Within r²SCANh, Na2O2 in P-62m is found to have a magnetic moment of 0.0 μ_B/atom.
Within DD-r²SCANH with spin-orbit coupling, PbHfCl6 in P-31c is found to have a smallest vertical gap relative to the band gap E_g, both from DD-r2SCANH of 0.21 eV.
orthorhombic bismuth metasilicate in Cmc2₁ was studied in DD-r²SCANH with spin-orbit coupling, where its smallest vertical gap relative to the band gap E_g, both from DD-r2SCANH equals 0.07 eV.
Within DFT-r2SCAN, ordered In₀.₅Ga₁.₅Te₃ in Cm is found to have a formation energy per atom of -0.4 eV/atom.
Eu₂RhIr in Amm2 was studied in DFT-PBE, where its largest atomic magnetic moment equals 6.65 Bohr magnetons, its J_s equals 1.53 T, its modulus of the electron spin polarization P(E_F) equals 66 % and its energy of the lowest non-ferromagnetic order relative to the ferromagnetic state equals 22 meV per magnetic atom.
LuCuSe₂ in P2₁/c (compare: mixture) was studied in PBE against the same mixture, where its formation energy from competing phases (GGA-PBE) equals 54 meV per atom.
Within DFT-r2SCAN, KCaZr₂F₁₁ in P-1 is found to have a volume of 17 Å^3/atom.
MoCo₃ in R-3m was studied in DFT-r2SCAN, where its formation energy per atom equals 0.1 eV/atom. Measurements on MoCo3 (P63/mmc) find a formation enthalpy of -21.2 kJ/mol (298 K, solid-electrolyte emf data).